According to PBEsol, cubic Ba2TiSnO6 (Fm-3m) has a calculated density of 6.715 g/cc and an average nearest-neighbour interatomic distance of 2.160 Å. At the PBEsol level, Pb4Sn2Bi2O13 (Imm2) shows a calculated density of 8.855 g/cc, an average nearest-neighbour interatomic distance of 2.145 Å, a lattice parameter a of 7.599 Å, a b-axis length of 7.720 Å, a c-axis lattice parameter of 10.82 Å and an average nearest-neighbor distance at the 6-coordinate Bi site of 2.111 Å. At the PBE level, B1 CaS ((001)-plane biaxial strain: -0.75%) shows a calculated density of 2.609 g/cc, an average nearest-neighbour interatomic distance of 2.832 Å, a shortest bond length from Ca to its first coordination sphere of 2.832 Å, a d_max from Ca to its first coordination shell of 2.862 Å and a lattice strain perpendicular to the (001) planes of 0.289 %. In experiments on unstrained CaS (oldhamite, Fm-3m), the density is 2.59 g/cm³ (calculated from X-ray cell). According to PBEsol, rock salt TiC (Fm-3m) ((001)-plane biaxial strain: +0.75%) has a calculated density of 4.964 g/cc, an average nearest-neighbour interatomic distance of 2.140 Å, a shortest bond length from C to its first coordination sphere of 2.140 Å, a d_max from C to its first coordination shell of 2.163 Å and a lattice strain perpendicular to the (001) planes of -0.340 %. Experimentally, unstrained TiC (Fm-3m) has a density of 4.9 g/cm³ (fibre). According to PBE, Nb (Im-3m) has a calculated density of 8.542 g/cc, an average nearest-neighbour interatomic distance of 2.863 Å, a lattice parameter a of 3.306 Å and a min. NN distance for Nb of 2.863 Å. As measured, it has a density of 8.57 g/cm³ (bc cubic, 293 K) and a = 3.301 Å (bcc, 298 K). At the PBE level, rhombohedral SnGa7 (R3) shows a calculated density of 6.143 g/cc, an average nearest-neighbour interatomic distance of 2.813 Å, a lattice parameter a of 9.091 Å, a c-axis lattice parameter of 6.876 Å and an average nearest-neighbor distance at the 4-coordinate Ga site of 2.826 Å. At the PBEsol level, orthorhombic GaVS4 (Cmmm) shows a calculated density of 3.763 g/cc, an average nearest-neighbour interatomic distance of 2.318 Å, a lattice parameter a of 7.838 Å, a b-axis length of 8.287 Å, a c-axis lattice parameter of 3.381 Å and an average nearest-neighbor distance at the 3-coordinate S site of 2.361 Å. According to PBEsol, monoclinic CsYGa4H4 (P2/m) has a calculated density of 5.325 g/cc, an average nearest-neighbour interatomic distance of 1.876 Å, a lattice parameter a of 4.769 Å, a b-axis length of 4.279 Å, a c-axis lattice parameter of 7.713 Å and a β angle of the conventional unit cell of 90.21 °. At the LDA level, orthorhombic Ta2O5 (Cmmm) (initialized in the P2/m phase) shows a calculated density of 7.705 g/cc, an average nearest-neighbour interatomic distance of 1.927 Å, a lattice parameter a of 3.822 Å, a b-axis length of 12.95 Å, a c-axis lattice parameter of 3.849 Å and a min. NN distance for Ta of 1.895 Å. When Ta2O5 (rhombic) is measured, the density is 8.2 g/cm³. At the PBE level, orthorhombic CdZn3O4 (Amm2) shows a calculated density of 5.786 g/cc, an average nearest-neighbour interatomic distance of 2.021 Å, a lattice parameter a of 3.337 Å, a b-axis length of 6.728 Å, a c-axis lattice parameter of 9.525 Å and an average nearest-neighbor distance at the 4-coordinate O site of 2.058 Å. According to PBEsol, orthorhombic VIrSi2 (Pmc2_1) has a calculated density of 9.407 g/cc, an average nearest-neighbour interatomic distance of 2.344 Å, a lattice parameter a of 3.903 Å, a b-axis length of 4.539 Å, a c-axis lattice parameter of 5.965 Å and an average nearest-neighbor distance at the 7-coordinate V site of 2.518 Å. According to PBEsol, CeLuB6C6 (R3m) has a calculated density of 5.731 g/cc, an average nearest-neighbour interatomic distance of 1.650 Å, a lattice parameter a of 6.007 Å, a c-axis lattice parameter of 12.57 Å and an average nearest-neighbor distance at the 6-coordinate Ce site of 2.583 Å. According to PBEsol, La5Pb3C (P63/mcm) has a calculated density of 8.256 g/cc, an average nearest-neighbour interatomic distance of 3.028 Å, a lattice parameter a of 9.530 Å, a c-axis lattice parameter of 6.793 Å and an average nearest-neighbor distance at the 8-coordinate C site of 2.825 Å. According to PBEsol, tetragonal WSe3 (P4/nmm) has a calculated density of 5.232 g/cc, an average nearest-neighbour interatomic distance of 2.340 Å, a lattice parameter a of 6.631 Å and an average distance from the Se site to its first coordination shell of 2.392 Å. At the r2SCAN level, tetragonal Ge5Sn (I-4m2) shows a calculated density of 5.380 g/cc, an average nearest-neighbour interatomic distance of 2.505 Å, a lattice parameter a of 4.120 Å, a c-axis lattice parameter of 17.53 Å and an average nearest-neighbor distance at the 4-coordinate Sn site of 2.609 Å. According to PBE, hexagonal Li6BSi2 (P-62m) has a calculated density of 1.516 g/cc, an average nearest-neighbour interatomic distance of 2.472 Å, a lattice parameter a of 7.349 Å, a c-axis lattice parameter of 2.544 Å and an average distance from the Li site to its first coordination shell of 2.617 Å. According to PBE, L21 MnNi2Ge has a calculated density of 8.312 g/cc, an average nearest-neighbour interatomic distance of 2.514 Å, a lattice parameter a of 5.806 Å and an average nearest-neighbor distance at the 8-coordinate Ni site of 2.514 Å. Measurements on it find a = 5.822 Å (L2_1 Heusler, cubic, 300 K, x-ray diffraction). At the r2SCAN level, orthorhombic Pb3Si5 (C222) shows a calculated density of 7.152 g/cc, an average nearest-neighbour interatomic distance of 2.630 Å, a lattice parameter a of 3.148 Å, a b-axis length of 6.678 Å, a c-axis lattice parameter of 16.83 Å and an average nearest-neighbor distance at the 6-coordinate Si site of 2.734 Å. According to PBE, LiYZr2O6 (Amm2) has a calculated density of 4.375 g/cc, an average nearest-neighbour interatomic distance of 2.014 Å, a lattice parameter a of 8.218 Å, a b-axis length of 5.727 Å, a c-axis lattice parameter of 6.037 Å and an average distance from the Li site to its first coordination shell of 1.873 Å. According to PBEsol, Ruddlesden-Popper Ba2SnO4 has a calculated density of 6.642 g/cc, an average nearest-neighbour interatomic distance of 2.228 Å, a lattice parameter a of 4.161 Å, a c-axis lattice parameter of 13.21 Å and an average nearest-neighbor distance at the 6-coordinate Sn site of 2.078 Å. In the lab, it shows a = 4.13, c = 13.27 Å. In the lab, Ba2SnO4 (I4/mmm) shows a density of 6.4 g/cm³ (nanostructure, experimental, nanocrystalline powder, hydrostatic in toluene). According to rev-vdW-DF2, Pb4SSeTe2 (Pm) has a calculated density of 7.833 g/cc, an average nearest-neighbour interatomic distance of 3.026 Å, a lattice parameter a of 4.521 Å, a b-axis length of 4.451 Å, a c-axis lattice parameter of 12.59 Å and a β angle of the conventional unit cell of 90.14 °. At the PBE+D3(BJ) level, orthorhombic GaB3N2P2 (Pmm2) shows a calculated density of 3.073 g/cc, an average nearest-neighbour interatomic distance of 1.609 Å, a lattice parameter a of 3.058 Å, a b-axis length of 6.355 Å, a c-axis lattice parameter of 5.342 Å and an average nearest-neighbor distance at the 2-coordinate Ga site of 1.780 Å. According to PBEsol, orthorhombic HfNbO4 (Cmmm) has a calculated density of 7.655 g/cc, an average nearest-neighbour interatomic distance of 2.044 Å, a lattice parameter a of 6.794 Å, a b-axis length of 6.909 Å, a c-axis lattice parameter of 3.100 Å and a min. NN distance for Nb of 2.021 Å. At the PBE level, epsilon-Fe3N (remark: doubtful) shows a calculated density of 7.369 g/cc. When it is measured, the density is 7.36 g/cm³. According to r2SCAN, cubic perovskite BaZrO3 has a calculated density of 6.171 g/cc, an average nearest-neighbour interatomic distance of 2.277 Å, a lattice parameter a of 4.206 Å and an average nearest-neighbor distance at the 6-coordinate Zr site of 2.103 Å. Experiment gives it a density of 6.26 g/cm³ (cubic, theoretical (X-ray) density) and a = 4.19 Å. According to PBEsol, orthorhombic Sc3RhC4 (Immm) has a calculated density of 5.234 g/cc, an average nearest-neighbour interatomic distance of 1.872 Å, a lattice parameter a of 3.356 Å, a b-axis length of 4.456 Å, a c-axis lattice parameter of 12.13 Å and an average nearest-neighbor distance at the 4-coordinate Rh site of 2.166 Å. In the lab, Sc3RhC4 (Immm) shows a = 3.368, b = 4.476, c = 12.26 Å (diffraction, on the paper's own axes). According to PBEsol, MgAg2 (P63/mmc) has a calculated density of 7.092 g/cc, an average nearest-neighbour interatomic distance of 2.821 Å, a lattice parameter a of 5.461 Å, a c-axis lattice parameter of 8.705 Å and a min. NN distance for Ag of 2.664 Å. At the PBE level, cubic Cu4Mg4AsP3 (P-43m) shows a calculated density of 4.218 g/cc, an average nearest-neighbour interatomic distance of 2.536 Å, a lattice parameter a of 5.891 Å and an average nearest-neighbor distance at the 10-coordinate Mg site of 2.788 Å. At the PBEsol level, tetragonal MnO (P4_2/mmc) (remark: not the ground state) shows a calculated density of 5.425 g/cc, an average nearest-neighbour interatomic distance of 1.933 Å, a lattice parameter a of 2.944 Å, a c-axis lattice parameter of 5.010 Å and an average nearest-neighbor distance at the 4-coordinate Mn site of 1.933 Å. As measured, MnO (manganosite, cubic, Fm-3m) has a density of 5.37 g/cm³. At the PBEsol level, cubic perovskite CaFeO3 shows a calculated density of 4.608 g/cc, an average nearest-neighbour interatomic distance of 2.019 Å, a lattice parameter a of 3.729 Å and an average nearest-neighbor distance at the 12-coordinate Ca site of 2.637 Å. According to r2SCAN, Cs2PtI6 (Fm-3m) (-1.2% biaxial strain in the (001) plane) has a calculated density of 5.312 g/cc, an average nearest-neighbour interatomic distance of 2.999 Å, a shortest bond length from Cs to its first coordination sphere of 4.047 Å, a d_max from Cs to its first coordination shell of 4.092 Å and a lattice strain perpendicular to the (001) planes of 1.152 %. At the PBEsol level, 4H-Au (P63/mmc) shows a calculated density of 19.26 g/cc, an average nearest-neighbour interatomic distance of 2.866 Å, a lattice parameter a of 2.866 Å, a c-axis lattice parameter of 9.553 Å and an average nearest-neighbor distance at the 12-coordinate Au site of 2.885 Å. Experiment gives Au (native gold, Fm-3m) a density of 19.3 g/cm³.